With PBE+D3(BJ), we obtain for v_O (q = 0) (site 2 of 2) in Mg1 O3 Zn2 [Immm] (simulation box of 30 atoms) a calculated largest spacing between adjacent energy levels near the Fermi level of 1.978 eV and a calculated gap between the highest occupied and lowest unoccupied levels of 1.978 eV. In the lab, Mg1 O3 Zn2 (alloy, P63mc) shows a band gap of 3.99 eV (film, optical transmission).
With r2SCAN, we obtain for the (110) surface of Ga3AsN2 [Cmc21] (10.3 Å film) a specific surface energy of 0.92 J/m^2.
Calculations on the (100) B4 Co2 Mo1 surface [Immm] (7.6 Å thin film) with PBE yield a density of states within about 0.2 eV of the Fermi energy of 0.528 states/eV per atom.
With PBEsol, we obtain for the (100) surface of K2HgO2 [I4/mmm] (3.9 Å film) a calculated bandgap energy of 1.91 eV.
With r2SCAN, we obtain for GeSn7 [P-43m] a lattice parameter a of 6.458 Å, a ρ_calc of 5.570 g/cm^3, a mean nearest-neighbour (NN) spacing of 2.751 Å and a mean bond length at the Ge site for 4-fold coordination of 2.704 Å.
Calculations on Ge1 Hf1 N8 Si2 Sn2 [Pm] with MACE-MPA-0 (machine-learned potential) (remark: doubtful: the cell and its end members may not have kept one structure) yield an excess enthalpy over a mechanical mixture of Pm Sn3GeSi2N8 and Pm Hf3GeSi2N8 of 6.654 meV/atom.
With rev-vdW-DF2, we obtain for v_Se (q = 0) (next to 3 W) in S2 Se2 Sn1 W1 [P3m1] (24-atom supercell, elemental reference states) a formation energy of 3.72 eV.
Calculations on the (010) Mo3 Nb1 W2 surface [Amm2] (4.5 Å thin film) with PBE yield an E_vac − E_F of 4.46 eV.
With PBE+D3(BJ), we obtain for a sheet of Pt2S2SeTe [P3m1] (2 layers) (remark: doubtful) an E_vac − E_F of 5.70 eV.
Calculations on a two-dimensional (2D) nanosheet of ordered Zr0.5Ti0.5Se2 with PBEsol yield an EA of 5.33 eV.
With r2SCAN, we obtain for a two-dimensional (2D) nanosheet of S4 W1 Zr1 an E_vac − E_F of 5.46 eV.
With HSE06@PBE, we obtain for a slab cut parallel to the (11-20) plane of potassium yttrium tetrafluoride (approximately 8 Å thick, indexed in the ordered unit cell, with Rb on the outermost K sites) an ionization potential of 9.32 eV.
With r2SCAN, we obtain for C1 N2 Ti2 V1 [P-3m1] (remark: doubtful) a density of states within about 0.4 eV of the Fermi energy of 0.469 states/eV per atom.
With PBE, we obtain for Ga1 In1 S3 [R3c] a formation energy from the elements of -0.48 eV per atom.
Calculations on the (10-10) cinnabar mercury telluride surface (6.8 Å thin film) with PBE yield a vertical distance between the film's topmost and bottommost nuclei of 4.472 Å and a shortest nearest-neighbor distance of 2.683 Å.
Calculations on a two-dimensional (2D) nanosheet of Hf1 Se6 Zr2 [R-3] (1-layer) with PET-OMat-S+D3(BJ) (machine-learned potential) yield a cleaving energy of 0.44 J/m^2.